Simulation summary

PBEsol gives ordered In₀.₂₅Ga₀.₇₅N (P3m1) a computed widest DOS gap near the Fermi level E_F of 0.689 eV and a computed gap between the highest occupied and lowest unoccupied levels of 0.689 eV. Measurements on In0.25Ga0.75N (alloy, P63mc) find a band gap of 2.55 eV (film, 105 nm, 295 K, optical transmission).